Computed values

HSE06 hybrid DFT gives the La-Ru-Co-Ga compound La$_2$Ru$_3$CoGa$_4$ [P-4m2] an E$_f$ of -0.47 eV atom⁻¹.
DFT-LDA predicts that AgAu3In [C2/c] has an average volume per atom of 17.3 A^3/atom.
r2SCAN meta-GGA predicts that ZrGeO4 [R-3m] has a mass density of 6.286 g cm⁻³, a mean nearest-neighbor separation of 2.093 angstrom, a lattice parameter a of 3.477 angstrom, a lattice constant c of 17.25 angstrom and an average distance from the Ge site to its 8 nearest neighbors of 2.094 angstrom.
HSE06 hybrid DFT predicts that Nb8Co4SnSb3 [Cm] (-1.2% biaxial strain in the (100) plane) has a calculated bandgap of 0.00 eV.
B1WC predicts that Li3N [Pm-3m] has an E$_{onset}$ (α = 10 μm⁻¹) of 3.148 eV, a reflectance at 589 nm of 15.50 %, an index of refraction at 589 nm of 2.299, an optical constant k at λ = 589 nm of 0.000, an index of refraction at 193 nm of 1.445 and an optical constant k at λ = 193 nm of 1.122. In experiments on Li3N (P6/mmm), the refractive index is 2.12 (at 589 nm, only one index listed).
DFT (PBEsol) gives CsErCdTe3 [Cmcm] (+1.5% uniaxial strain along [001], other dimensions held) a mean nearest-neighbor separation of 3.015 angstrom, a min. Cd–1NN distance of 2.783 angstrom and a maximum first-shell Cd–neighbour separation r$_{max}$ of 2.834 angstrom.
DFT (PBEsol) predicts that the Rh-Co compound RhCo$_3$ [P-6m2] has an average volume per atom of 11.5 A^3/atom.
DFT-LDA predicts that CO2 [Pbcn] (at 3 GPa) has a m$_e$* of 1.01 mₑ.
r2SCAN meta-GGA predicts that Ga$_8$P$_7$As [Fmm2] has an average volume per atom of 20.5 A^3/atom.
DFT-LDA predicts that Mg$_2$Zn$_3$S$_4$Te [R3m] has an average volume per atom of 21.6 A^3/atom.
HSE06 hybrid DFT gives 3R β-CuCNS a lattice parameter a of 3.899 angstrom, a lattice constant c of 16.43 angstrom, a mass density of 2.802 g cm⁻³, a mean nearest-neighbor separation of 1.479 angstrom, a min. S–1NN distance of 1.657 angstrom and a maximum first-shell S–neighbour separation r$_{max}$ of 1.657 angstrom. Experimentally, it has a = 3.856, c = 16.453 Å (β, 3R, single crystal, X-ray diffraction). Experimentally, CuCNS (phase not stated) has a density of 2.84 g/cm³.
SCC-DFTB+LJ (tight binding) gives C$_{26}$H$_{26}$S$_2$ [P-1] (2 GPa) a hole effective mass (harmonic mean over directions) of 3.329 mₑ.
DD-r2SCANH gives the potassium nickel palladium sulfide K$_4$NiPdS$_4$ [C2/m] (under biaxial strain of -3.6% in the (001) plane, other dimensions fixed) a calculated bandgap of 2.71 eV.
r2SCAN meta-GGA gives TiPt2Al [P4/mmm] an average DOS within approximately ±0.2 eV of the Fermi level of 0.673 states/eV per atom and an avg. Fermi velocity v$_F$ of 3.710 10⁵ m/s.
r2SCAN+D3(BJ) gives C9H11ClN2O [P-1] an average volume per atom of 9.7 A^3/atom. Measurements on C9H11ClN2O (P-1) find a volume of 10.41 Å³/atom (293 K, diffraction).
DFT-LDA gives the Ti-Fe-Pt compound Ti$_3$Fe$_2$Pt [P4/mmm] an E$_f$ of -0.64 eV atom⁻¹.
GLLB-SC gives Si$_2$C$_3$ [C2/m] (uniaxial strain ∥ [100]: +2%, transverse dimensions constant) a hole effective mass (harmonic mean over directions) of 0.431 mₑ.
DFT-LDA predicts that Ga5PAs4 [Imm2] has a calculated bandgap of 0.47 eV. As measured, Ga5PAs4 (alloy, F-43m) has a band gap of 1.62 eV (300 K).
TPSS predicts that C$_{14}$H$_{18}$Ag$_2$Cl$_4$N$_2$ [C2/m] (remark: doubtful) has a hole effective mass (harmonic mean over directions) of 3.087 mₑ.
HISS+SOC gives CBrN [R3m] a calculated E$_g$ (direct) of 7.645 eV and a hole effective mass (harmonic mean over directions) of 1.884 mₑ.
r2SCAN meta-GGA gives the Ta-Nb-Cr-Mo compound Ta$_8$Nb$_2$CrMo [I4/mmm] a mass density of 14.25 g cm⁻³, a mean nearest-neighbor separation of 2.788 angstrom, a lattice parameter a of 4.588 angstrom, a lattice constant c of 19.73 angstrom and an average distance from the Cr site to its 8 nearest neighbors of 2.753 angstrom.
r2SCAN meta-GGA predicts that the Ni-Cu compound Ni$_5$Cu$_2$ [Immm] has a magnetic moment per atom of 0.45 μB per atom.
r2SCAN meta-GGA predicts that Co4ZnIn3 [P4/mmm] has a mass density of 9.667 g cm⁻³, a mean nearest-neighbor separation of 2.602 angstrom, a lattice parameter a of 3.038 angstrom, a lattice constant c of 12.01 angstrom and an average distance from the In site to its 8 nearest neighbors of 2.658 angstrom.
evGW@r2SCAN predicts that the indium yttrium aluminum nitride InYAl$_2$N$_4$ [P3m1] (+1.5% (0001) biaxial strain) has a calculated E$_g$ (direct) of 2.644 eV.